Computed values

## monoclinic AlGa4P4Sb [Cm, no. 8]
DFT (r2SCAN) results
atomic volume: 22 Å3/atom

## monoclinic Pd3PtAs [C2/m, no. 12]
DFT-PBEsol results
atomic volume: 16 Å3/atom

## Hf2CN4 [P-3m1]
hybrid DFT (HSE06) results
atomic volume: 12 Å3/atom

## monoclinic PtSn2S6 [C2/m, no. 12]
rev-vdW-DF2 results
atomic volume: 22 Å3/atom

## monoclinic Pt3Hf2S7Se3 [Cm, no. 8]
rVV10 results
atomic volume: 22 Å3/atom

## tetragonal ZrGe2N4 [I-42d, no. 122]
hybrid DFT (HSE06) results
atomic volume: 12 Å3/atom

## MnGe [P6/mmm]
SevenNet-l3i5 (machine-learned potential) results
atomic volume: 15 Å3/atom

## La2YScO6 [R3]
DFT (LDA) results
atomic volume: 14 Å3/atom

## monoclinic HgPb2O2Cl2 [C2/m, no. 12]
hybrid DFT (HSE06) results
atomic volume: 23 Å3/atom

## CoVO4 [C2/m]
PET-OMat-S (machine-learned potential) results
atomic volume: 11 Å3/atom

## monoclinic GaIn4P2Sb3 [C2, no. 5]
DFT (r2SCAN) results
atomic volume: 30 Å3/atom

## monoclinic Ac2Li6AsP3 [Cm, no. 8]
hybrid DFT (HSE06) results
atomic volume: 19 Å3/atom

## monoclinic Cu2YLaS2Te2 [Pc, no. 7]
DFT (r2SCAN) results
atomic volume: 23 Å3/atom

## PdRh2PtAg2 [C2/m]
r2SCAN+rVV10 results
atomic volume: 15 Å3/atom

## orthorhombic NbBiO4 [Cmc2_1, no. 36]
SevenNet-0 (machine-learned potential) results
atomic volume: 15 Å3/atom
observed: NbBiO4 (P-1): volume = 13.55 Å³/atom (diffraction)

## rhombohedral Ca3Ba3As4P2 [R32, no. 155]
HSE12 results
atomic volume: 31 Å3/atom